We ran GGA-PBE on GaPO4 (gallium phosphate) in P3121, No. 152 (under 15 GPa pressure) and found that its calculated E_g is 4.8 eV. When GaPO4 (trigonal α) is measured, the band gap is 6.9 eV (ultrathin 2D film, about 1.1 nm (one unit cell) thick, EELS).
We ran AM05 on A15 triniobium aluminide ((110) biaxial strain, ε = +1%) and found that its N(E) within ~0.2 eV of E_F is 1.374 states/eV per atom and its half-trace of the in-plane stress tensor (compression negative) is 0.883 GPa.
We ran GGA-PBEsol on WMoO6 in P21 (+1.12% shear strain between [100] and [010]) and found that its nearest-neighbor distance averaged over all atoms is 1.786 Å and its shortest center-to-vertex distance in the O coordination polyhedron is 1.735 Å.
When ReSSe in R3m, No. 160 is calculated with LDA, the E_f is -0.3 eV/atom.
When 39R-silicon carbide in R3m, No. 160 ((11-20) biaxial strain, ε = +3%) is calculated with MACE-MPA-0 (machine-learned potential), the volume per atom is 11 A^3/atom. As measured, unstrained SiC (P3m1) has a volume of 10.33 Å³/atom (diffraction).
When Zr4CAs4 in I4/mmm, No. 139 ((001) biaxial strain, ε = +4.5%) is calculated with PET-MAD-S 1.6 (machine-learned potential), the volume per atom is 27 A^3/atom.
We ran SevenNet-0 (machine-learned potential) on AlGa2As3 in Cm, No. 8 (Cm ordering, 50% unlike pairs) and found that its E_f is -0.4 eV/atom.
We ran PW91 on rutile VO2 in P42/mnm (+2% uniaxial strain along [001], other dimensions held) and found that its total magnetic moment per atom is 0.3 Bohr magnetons per atom.
When TiNiGe in F-43m (on the lattice of TiNiSn) is calculated with GGA-PBE, the total magnetic moment per atom is 0.0 Bohr magnetons per atom.
When Al8Cu2PtRu in C2, No. 5 ((001) biaxial strain, ε = -0.5%) is calculated with GGA-PBEsol, the N(E) within ~0.4 eV of E_F is 0.450 states/eV per atom.
When Pd2CoTi3Ge3 in Amm2, No. 38 (uniaxial strain ∥ [100]: +1%) is calculated with GGA-PBE, the maximum first-shell bond length around palladium is 3.110 Å and the average strain perpendicular to the loading direction is -0.369 %.
When Tl3TaSe4 (thallium tantalum selenide) in I-43m, No. 217 is calculated with HSEsol, the calculated E_g is 2.9 eV.
We ran GGA-PBEsol on Mn2PBr in Cm, No. 8 (uniaxial strain ∥ [100]: -1%) and found that its total magnetic moment per atom is 0.0 Bohr magnetons per atom.
We ran GGA-PBEsol on NiCu2Al3 in P-3m1 and found that its N(E) within ~0.2 eV of E_F is 0.214 states/eV per atom.
We ran AM05 on zinc-blende cadmium selenide (remark: without LO-TO splitting) and found that its highest-frequency Γ mode without LO–TO splitting is 172 1/cm. Experimentally, it has a zone-centre TO phonon of 169 cm⁻¹ (zincblende, 300 K).
We ran optB86b-vdW on WSeTe in P-6m2, No. 187 (remark: doubtful: it includes the strain energy of another functional's geometry) and found that its energy difference ΔE with respect to the P63mc ordered configuration is 4.421 meV/atom.
We ran r2SCAN+rVV10 on rock-salt CdS in Fm-3m and found that its volume per atom is 20 A^3/atom. Experimentally, CdS (F-43m) has a volume of 24.81 Å³/atom (diffraction).
When Sn2Pb2N3F3 in Pmmm, No. 47 is calculated with GGA-PBE, the volume per atom is 15 A^3/atom.
When D022 tantalum trialuminide is calculated with EAM (force field) (remark: without LO-TO splitting), the highest-frequency Γ mode without LO–TO splitting is 277 1/cm.
We ran GGA-PBEsol on InVO3 in R3c (-1.2% uniaxial strain along [0001]) and found that its volume per atom is 11 A^3/atom.
When Mn2ScInO6 in P-3m1, No. 164 (NSP calculation) is calculated with optB88-vdW, the N(E) within ~0.2 eV of E_F is 0.686 states/eV per atom.
When V2NaO5 in Pmmn, No. 59 is calculated with r²SCAN, the calculated E_g is 0.5 eV. Experimentally, it has an optical gap of 0.9 eV (single crystal, 300 K, ellipsometry).
When a sheet of H2FeO2 is calculated with r2SCAN+rVV10, the total magnetic moment per atom is 0.8 Bohr magnetons per atom.
When AlGa2P3 in P3m1, No. 156 is calculated with LDA, the volume per atom is 20 A^3/atom.
When a sheet of ordered PbSe0.5Te0.5 is calculated with LDA, the ionization energy is 4.7 eV.
We ran GGA-PBEsol on Ti2YScO6 in R32, No. 155 (under 4.5 GPa pressure) and found that its volume per atom is 11 A^3/atom.
When Hf5SiN8 in R-3m, No. 166 is calculated with MACE-MPA-0+D3(BJ) (machine-learned potential) (remark: without LO-TO splitting), the highest-frequency Γ mode without LO–TO splitting is 746 1/cm.
When Pd5Ca in P6/mmm, No. 191 ((0001) biaxial strain, ε = -1.6%) is calculated with GGA-PBE, the N(E) within ~0.2 eV of E_F is 0.916 states/eV per atom, the ΔE vs. the undeformed cell is 6.254 meV/atom and the half-trace of the in-plane stress tensor (compression negative) is -3.475 GPa.
We ran r²SCAN on PtSb in P63/mmc, No. 194 (in the PtBi lattice) and found that its lowest ω_opt(Γ) (< 0 if imaginary) is 14.04 1/cm.
We ran GGA-PBEsol on HfPtS2Se2 in Imm2 and found that its E_f is -0.9 eV/atom.
When CuCo7 in C2/m, No. 12 (uniaxial strain ∥ [001]: -0.5%) is calculated with MEAM (force field), the ΔE vs. the undeformed cell is 0.158 meV/atom and the uniaxial stress (+ tensile, − compressive) is -0.914 GPa.
When h-BN in P63/mmc is calculated with GW (G0W0 from PBE), the calculated smallest direct gap is 5.110 eV. As measured, BN (hexagonal layered, P63/mmc) has a smallest direct gap of 6.36 eV (film, 300 K, photocurrent excitation spectroscopy).